{"compound": "P4/nmm CaHI(001) on Fd-3m C(100)", "method": "r²SCAN+rVV10", "work of separation [J/m²]": 0.31, "interface dipole [eV]": -0.16}
{"compound": "orthorhombic NiPt2Cu5", "space_group": "Pbam, No. 55", "method": "r2SCAN meta-GGA", "field gradient Vzz (Pt) [×10²¹ V/m²]": -1.19, "field gradient's asymmetry (Pt)": 0.57}
{"compound": "BiSb7Te12", "space_group": "C2/m", "system": "F on Te's site, site 8j at 0.03 0.38 0.35", "method": "HSE06 hybrid DFT", "remark": "further charges may be stable", "transition level above valence band (+1/-1) [eV]": 0.44, "transition level below conduction band (+1/-1) [eV]": 0.04}
{"compound": "HfTiO4", "space_group": "P2/c", "system": "Cr on Hf's site, in the growth that favours it most", "method": "r²SCAN with HSE06 band edges", "remark": "further charges may be stable", "formation energy with Fermi level at valence band top (charge +2) [eV]": -1.16, "formation energy with Fermi level at valence band top (charge +1) [eV]": 0.17, "formation energy with Fermi level at valence band top (charge 0) [eV]": 1.67, "formation energy with Fermi level at valence band top (charge -1) [eV]": 3.49, "formation energy with Fermi level at valence band top (charge -2) [eV]": 7.62}
{"compound": "AgGaSeS", "space_group": "I212121", "method": "GW (G0W0@r²SCAN)", "computed band gap [eV]": 2.14, "measured": "AgGaSeS (alloy, I-42d): band gap = 2.33 eV (nanostructure, UV-vis absorption edge extrapolation)"}
{"compound": "orthorhombic Sr4Bi2S", "space_group": "Cmce, No. 64", "method": "r²SCAN + SOC", "remark": "The undoped crystal's own electrons and holes change the coefficient by 10 μV/K or more up to 10¹⁸ per cm³ at 900 K, and the second set's often at heavier doping and lower temperature too. Those values hang on the gap, and on giving electrons and holes the same relaxation time. r2SCAN usually makes a gap too narrow. HSE06 gives these bands a gap of 0.62 eV", "undoped Seebeck coefficient with scattering by density of states (300 K) [μV/K]": -989}
{"compound": "orthorhombic Zr6BCl14", "space_group": "Cmce, No. 64", "method": "r2SCAN meta-GGA", "energy of formation [eV per atom]": -2.05}
{"compound": "Ba2Si", "space_group": "Pnma", "system": "Ba vacancy, site 4c at 0.02 0.25 0.17", "method": "HSE06 hybrid DFT", "transition level above valence band (0/-1) [eV]": 0.00, "transition level below conduction band (0/-1) [eV]": 0.30, "transition level above valence band (-1/-2) [eV]": 0.02, "transition level below conduction band (-1/-2) [eV]": 0.28}